Simulation summary

NaGaSe2 (space group I4/mcm) was studied in BLYP, where its average electron effective mass equals 0.33 m0.

Within PBEsol, BeCd4Se2Te3 (space group Cm) is found to have a calculated E_gap of 0.6 eV.

MgCdSn2O4 (space group P3m1) was studied in PBEsol, where its density of electronic states g(E) within roughly 0.4 eV on either side of the Fermi level equals 0.173 states/eV per atom.

Na2Li2TeSe3 (space group P3m1) (at 0.5 GPa) was studied in HSE06, where its calculated E_gap equals 0.9 eV.

pyrite-type iridium dioxide (-1% biaxial strain parallel to (111)) was studied in PBEsol (remark: without LO-TO splitting), where its maximum zone-center phonon frequency (no LO-TO splitting) equals 719 cm^-1. Experiment gives unstrained IrO2 (rutile, P42/mnm) a highest zone-centre phonon of 752 cm⁻¹ (A1g, highest of Raman-active modes only, Raman scattering).

GaSc2InN4 (space group P4/mmm) was studied in PBEsol, where its G_Hill equals 127.8 GPa, its VRH Young's modulus equals 315.9 GPa, its C11 equals 351.4 GPa, its C12 equals 125.4 GPa, its C13 equals 130.8 GPa and its C33 equals 320.8 GPa.

disilicon dinitride oxide (space group Cmc21) (+1.2% biaxial strain parallel to (010)) was studied in PBEsol, where its E_strained − E_unstrained equals 3.389 meV/atom and its mean in-plane stress (negative in compression) equals 3.988 GPa.

Within PBEsol, B4N2AsP (space group P1) (under uniaxial strain of +2% in the [001] direction, other dimensions fixed) is found to have a density of electronic states g(E) within roughly 0.2 eV on either side of the Fermi level of 0.152 states/eV per atom, an E_strained − E_unstrained of 5.267 meV/atom and a σ_uniaxial (tensile > 0) of 8.320 GPa.

Within PBEsol, PtPd2NiSi2 (space group P-4m2) (-1.5% biaxial strain parallel to (100)) is found to have a density of electronic states g(E) within roughly 0.2 eV on either side of the Fermi level of 0.461 states/eV per atom, an E_strained − E_unstrained of 5.562 meV/atom and a mean in-plane stress (negative in compression) of -4.411 GPa.

TaMoS4 (space group P-6m2) (+3.6% biaxial (0001) strain at constant perpendicular cell length) was studied in PBE+D3(BJ), where its density of electronic states g(E) within roughly 0.2 eV on either side of the Fermi level equals 0.414 states/eV per atom, its E_strained − E_unstrained equals 35.66 meV/atom and its mean in-plane stress (negative in compression) equals 8.495 GPa.

Lu2GaAlO6 (space group R3) was studied in PBE, where its V/N equals 11 Å3/atom.

W2MoGeSi5 (space group Fmm2) (+2.4% biaxial strain parallel to (001)) was studied in LDA, where its calculated E_gap equals 0.0 eV.

Y5CoSn3 (space group P63/mcm) was studied in PBE, where its heat of formation equals -0.6 eV/atom.

Within PBE, In3Al2As2Sb3 (space group R3m) is found to have a V/N of 31 Å3/atom.

Within GLLB-SC, layered perovskite distrontium titanate (at 2 GPa) is found to have a calculated E_gap of 4.1 eV. Experimentally, Sr2TiO4 (I4/mmm) has an optical gap of 3.46 eV (from a Tauc plot for an indirect gap, at an unstated temperature, by diffuse reflectance, on a powder).

RuPdZnPb (space group P4mm) (-0.8% biaxial strain in the (001) plane) was studied in PET-MAD-S 1.6 (machine-learned potential), where its E_strained − E_unstrained equals 1.294 meV/atom and its mean in-plane stress (negative in compression) equals -1.553 GPa.